First-principles data

[PET-MAD-S 1.6 (machine-learned potential)] Bi2Se3 (bismuth selenide) (R-3c): volume = 31.4 Å³ per atom [measured: Bi2Se3 (R-3m): volume = 28.38 Å³/atom (diffraction)]
[BEEF-vdW] Sc2MnNi2 (C2/m), neutral Mn vacancy, 30-atom cell, from the pure elements (remark: doubtful: it includes the strain energy of another functional's geometry): formation energy = 1.27 eV
[SCAN0] Al4As3Sb (Cm), substitutional indium impurity at the aluminum site (site 3 of 6), 1-in-24 replacement: calculated widest gap near the Fermi level = 2.533 eV, calculated gap between filled and empty levels = 2.533 eV
[DFT-PBEsol] (11-20) FeCo5Pd surface (R3m), 5.1-Å-thick slab: mean distance to the nearest neighbour = 2.358 Å, distance between the film's outermost nuclei = 4.219 Å, shortest distance between two atoms = 2.300 Å
[BEEF-vdW] MoPt6Ni5 (Cmmm), substitutional gallium impurity at the platinum site (next to 2 Mo, 6 Ni and 4 Pt), 1-in-18 replacement (remark: doubtful): net spin moment of the cell = 5.401 μB
[HSE03] (110) CoNi2Sn4 surface (C2/m), 3.8-Å-thick slab: calculated band gap = 0.00 eV
[HSEsol] (11-20) K3Na3Bi2 surface (P3m1), 11.3-Å-thick slab: ionization potential = 3.20 eV
[DFT-PBEsol] La2Pt3AgGe4 (C222), Zn substituting for Ge (site 3 of 3), 1 in 12: substitution energy = 0.84 eV
[DFT-HSE06] CaZrO3 (calcium zirconate), (010) surface slab, ca. 10 Å thick, in the ordered crystal's own setting, outermost Ca sites occupied by Mg: ionization potential = 6.09 eV
[DFT-PBEsol] Co3NiCu2 (P-6m2): net magnetic moment = 0.80 μB per atom
[DFT-HSE06] SrGaF5 (C2/c): volume = 15.8 Å³ per atom
[BEEF-vdW] Rh4CuZnGa2 (P4/mmm), neutral rhodium on the zinc site, 32-atom simulation cell: density of states within about 0.4 eV of the Fermi level = 0.735 states/eV per atom
[DFT-PBEsol] Ba3Mg4La (P4/mmm), (110) surface, 5.9 Å film: surface energy = 0.54 J/m²
[PET-OMat-S (machine-learned potential)] (10-11) corundum-type vanadium sesquioxide surface (R-3c), 6.0-Å-thick slab: surface energy = 1.68 J/m²
[DFT-PBEsol] Zn2SeTe (I-42d), (110) surface, 10.4 Å film: surface energy = 0.37 J/m²
[DFT-r2SCAN] Nb6InS8 (P3), neutral native sulfur interstitial, 30-atom simulation cell: largest shift of a host atom = 1.115 Å
[DFT-HSE06] (101) Co2Pt3Cu surface (P4/mmm), 10.4-Å-thick slab: net magnetic moment = 0.90 μB per atom
[DFT-PBEsol] HfPdSi2 (Pmc21): formation energy = -0.54 eV per atom
[DFT-PBEsol] GeSiO4 (Pmmm), substitutional fluorine impurity at the oxygen site (next to 3 Ge), 1-in-32 replacement: substitution energy = 2.30 eV
[DFT-r2SCAN] Hf2CoNiGe4 (Pm): lattice constant a = 5.622 Å, lattice constant b = 3.840 Å, lattice constant c = 6.290 Å, density = 10.33 g/cm³, mean distance to the nearest neighbour = 2.488 Å, mean distance from Ge to its 3 nearest neighbours = 2.431 Å
[DFT-HSE06] (100) BaSnNb2O8 surface (C2/m), 13.5-Å-thick slab: electron affinity = 4.03 eV
[DFT-HSE06] Ta2Mo (C2/m): density of states within about 0.4 eV of the Fermi level = 0.670 states/eV per atom
[DFT-HSE06] Pb5SnTe6 (P2/m), Se substituting for Te (site 2 of 4), 1 in 12 (remark: doubtful: the cells may differ in a second way, such as a distortion that only some of them made, so their differences needn't come from the stated change): calculated widest gap near the Fermi level = 0.931 eV, calculated gap between filled and empty levels = 0.931 eV
[TM] (11-20) W4C3 surface (R-3m), 7.5-Å-thick slab (remark: doubtful: it includes the strain energy of another functional's geometry): surface energy = 2.89 J/m²